| Formula | Space group | System | measured | Theory | Mean atomic volume [Å^3/atom] |
|---|---|---|---|---|---|
| NiPd4Ru4 | I4/mmm, #139 | - | - | DFT (r2SCAN) | 13.9 |
| LiSbO2 | P4/nmm | - | - | MACE-MPA-0+D3(BJ) (machine-learned potential) | 13.0 |
| Au3CuAg2 | P3m1, #156 | - | - | DFT (r2SCAN) | 16.6 |
| MoVB2 | Amm2, #38 | - | - | DFT-PBEsol | 9.5 |
| ordered In0.125Ga0.125Al0.75P | Cm, #8 | - | - | DFT (r2SCAN) | 21.1 |
| barium chromate(V) (Ba3Cr2O8) | R-3m, #166 | +2.25% equibiaxial strain in (10-10) | unstrained Ba3Cr2O8 (R-3m): volume 15.68 Å³/atom (296 K, diffraction) | SevenNet-0 (machine-learned potential) | 16.7 |
| AlPt3 | I4/mmm, #139 | - | - | EAM (force field) | 15.0 |
| Sn2ZnNiU2 | P-6m2, #187 | +1% equibiaxial strain in (0001) | - | DFT-PBEsol | 19.3 |
| LiCu2AgZrSe4 | P-42m | - | - | hybrid DFT (HSE06) | 23.6 |
| MgC4O4 | I4_1/amd, #141 | - | - | hybrid DFT (HSE06) | 11.4 |
| face-centered cubic aluminium | - | - | volume 16.60 Å³/atom (diffraction) | DFT (LDA) | 15.6 |
| AlNiCoTi | P4_222, #93 | - | - | DFT (r2SCAN) | 12.4 |
| ReKF6 | Fm-3m, #225 | - | - | DFT (r2SCAN) | 23.1 |
| SnCu2Te3 | Cmc2_1, #36 | -1% equibiaxial strain in (001) | - | DFT (r2SCAN) | 28.3 |
| PdSiS | Pca21 | - | - | SOGGA | 15.7 |
| Pt7Co2 | P-31m, #162 | - | - | AM05 | 14.1 |
| Sn4NiPd2 | R-3m, #166 | ε_[1-100] = +3%, uniaxial | - | DFT-PBEsol | 20.0 |
| FeMnGe | Pmmn, #59 | P = 8 GPa | - | DFT (r2SCAN) | 12.7 |
| X2-yttrium oxyorthosilicate | C2/c, #15 | +0.5% equibiaxial strain in (010) | unstrained Y2SiO5 (C2/c): volume 13.83 Å³/atom (diffraction) | DFT-PBEsol | 13.3 |
| Zn2IrSc3 | I4/mmm, #139 | I4/mmm-ordered, unlike-pair fraction 56% | - | DFT (r2SCAN) | 17.7 |
| CaOF | C2/m | +3.6% biaxial strain in the (001) plane | - | SevenNet-0 (machine-learned potential) | 14.0 |
| NbV7B8 | C2 | +3% biaxial strain in the (001) plane | - | PET-MAD-S 1.6 (machine-learned potential) | 9.8 |
| CuLuO2 | R-3m, #166 | ε_[1-100] = -0.8%, uniaxial | - | DFT-PBEsol | 14.3 |
| Cu2Ga2Sr3O5Se2 | I4/mmm, #139 | ε_[100] = +1%, uniaxial | - | BEEF-vdW | 15.8 |